DFT results

YLuAgO2 (I4mm) | DFT (r2SCAN) | volume per atom: 17.5 A^3/atom
Al-Ni-Cu compound AlNiCu₄ (P4/mmm, no. 123) | DFT (PBEsol) (remark: doubtful: it relaxed to a cell whose proportions differ from the given one's by over 8%) | volume per atom: 11.6 A^3/atom
Ba3Lu4O9 (R3) | PET-OMat-S (machine-learned potential) | volume per atom: 16.4 A^3/atom [experimental value: volume 16.24 Å³/atom (diffraction)]
chalcopyrite magnesium germanium diphosphide | r²SCAN+D3(BJ)-ATM | volume per atom: 21.8 A^3/atom
FeCo2Sb (I4/mmm) | DFT (PBEsol) | volume per atom: 12.6 A^3/atom
scandium digermanide (Cmcm, no. 63) | PET-OMat-S (machine-learned potential) | volume per atom: 18.6 A^3/atom
hexagonal molybdenum monophosphide | PET-MAD-S 1.6 (machine-learned potential) | volume per atom: 14.4 A^3/atom [experimental value: volume 14.35 Å³/atom (diffraction)]
Cu-In compound Cu₂In (Fd-3m, no. 227) | SOGGA11 | volume per atom: 16.1 A^3/atom